At the HSE06 level, a (1 1 0)-oriented surface of Hf-Ru-In compound Hf₅Ru₄In (P4/mmm) (6.7 Å film) shows a density of states within about 0.2 eV of the Fermi energy of 0.573 states/eV per atom.

According to PBEsol, CHf₃Sb(1 0 0) (Cmcm) (7.0 Å film) has a density of states within about 0.2 eV of the Fermi energy of 0.731 states/eV per atom.

At the WC level, manganese germanide (Mn₃Ge) (Pm3̄m) shows a density of states within about 0.2 eV of the Fermi energy of 1.124 states/eV per atom, a ⟨vF⟩ of 1.880 10⁵ m/s, a spin polarization ratio near the Fermi energy of 58.61 % and a maximum spin magnetic moment on a single atom of 1.740 μB. As measured, Mn3Ge (P63/mmc) has an ordered moment of 2.5 μB (for Mn, roughly, at 100 K, by neutron diffraction, on a powder).

According to r2SCAN, a (1 1 0)-oriented surface of Sc-Au-Ag compound Sc₂Au₃Ag (P4mm) (12.4 Å film) has a density of states within about 0.2 eV of the Fermi energy of 0.535 states/eV per atom.

At the PBEsol level, a (1 0 0)-oriented surface of Zr-Co-Pt compound Zr₄CoPt (I422) (6.5 Å film) shows a density of states within about 0.2 eV of the Fermi energy of 1.176 states/eV per atom.

According to HSE06, a (100)-oriented slab of MnNSiY (about 7 Å thick (on the ordered crystal's own axes)) has a density of states within about 0.2 eV of the Fermi energy of 0.208 states/eV per atom, a spin polarization ratio near the Fermi energy of -44.62 % and a maximum spin magnetic moment on a single atom of 3.656 μB.

According to LDA, a (0001)-oriented surface of palladium gold bismuth antimonide (Pd₃AuBi₂Sb₆) (R3̄) (11.1 Å film) has a density of states within about 0.2 eV of the Fermi energy of 0.483 states/eV per atom.

According to r2SCAN, the (001) surface of Ag4Al3 (I4/mmm) (13.9 Å film) has a density of states within about 0.2 eV of the Fermi energy of 0.450 states/eV per atom.

At the r2SCAN level, Sr2PtSn6 (P-3m1) shows a density of states within about 0.2 eV of the Fermi energy of 0.420 states/eV per atom.

According to r2SCAN, a (1 1 0)-oriented surface of W-Pd-Cu compound WPd₃Cu₂ (P4/mmm) (3.9 Å film) has a density of states within about 0.2 eV of the Fermi energy of 0.651 states/eV per atom.

At the HSE06 level, a (1 1 0)-oriented surface of Mg-Ag-In compound Mg₅AgIn₄ (P4/mmm) (9.2 Å film) shows a density of states within about 0.2 eV of the Fermi energy of 0.365 states/eV per atom.

At the SCAN+rVV10 level, a (1 1 0)-oriented surface of Ta-Ni-Al compound TaNi₄Al₅ (P4/mmm) (8.0 Å film) (remark: doubtful) shows a density of states within about 0.2 eV of the Fermi energy of 0.584 states/eV per atom.

According to HSE06, the Y-Sc-Pd-Sn compound YScPd₄Sn₂ (R3̄m) has a density of states within about 0.2 eV of the Fermi energy of 0.367 states/eV per atom.

According to LDA, a (112̄0)-oriented surface of Sc-Ag-Zn-Ga compound Sc₄Ag₂ZnGa (R3̄m) (4.7 Å film) has a density of states within about 0.2 eV of the Fermi energy of 1.346 states/eV per atom.

According to SOGGA, the Rh-Pt compound RhPt₄ (I4/m) has a density of states within about 0.2 eV of the Fermi energy of 1.897 states/eV per atom.

At the LDA level, a (1 1 0)-oriented surface of Mo-Cr compound Mo₃Cr₄ (I4/mmm) (10.5 Å film) shows a density of states within about 0.2 eV of the Fermi energy of 0.909 states/eV per atom.

At the r2SCAN+D4+SOC level, In₂SbSe(1 1 0) (P4/mmm) (8.9 Å film) (remark: doubtful) shows a density of states within about 0.2 eV of the Fermi energy of 0.235 states/eV per atom.

According to AM05, a (1 0 0)-oriented surface of Zr-Co-Pt compound ZrCoPt₂ (I4/mmm) (5.8 Å film) has a density of states within about 0.2 eV of the Fermi energy of 1.367 states/eV per atom, a spin polarization ratio near the Fermi energy of -38.39 % and a maximum spin magnetic moment on a single atom of 1.808 μB.

According to r2SCAN, a (100)-oriented slab of V-Mo-Au compound V₂MoAu (about 9 Å thick (on the ordered crystal's own axes)) (remark: doubtful: the cells may be in different spin or electronic states, so their differences needn't come from the stated change) has a density of states within about 0.2 eV of the Fermi energy of 0.874 states/eV per atom.

At the r2SCAN+D3(BJ) level, the (010) surface of Ba2SnBi2 (Immm) (11.1 Å film) shows a density of states within about 0.2 eV of the Fermi energy of 0.541 states/eV per atom.

According to PBEsol, a (112̄0)-oriented surface of Ca-Y-Pd-Al compound CaYPd₄Al₂ (P6̄m2) (6.5 Å film) has a density of states within about 0.2 eV of the Fermi energy of 0.532 states/eV per atom.

According to PBEsol, a (110)-oriented slab of Ru-Pt-Ni-Al compound RuPtNi₂Al₂ (about 8 Å thick) has a density of states within about 0.2 eV of the Fermi energy of 0.764 states/eV per atom.

According to PBEsol, a (101)-oriented slab of strontium yttrium copper oxide (Sr₂YCu₃O₆) (about 11 Å thick (on the ordered crystal's own axes), with Au for the outermost Cu) has a density of states within about 0.2 eV of the Fermi energy of 0.233 states/eV per atom, a spin polarization ratio near the Fermi energy of 8.46 % and a maximum spin magnetic moment on a single atom of 0.077 μB.

According to WC, a (0 0 1)-oriented surface of Pt-Ag compound PtAg₂ (P2/m) (12.3 Å film) has a density of states within about 0.2 eV of the Fermi energy of 0.406 states/eV per atom.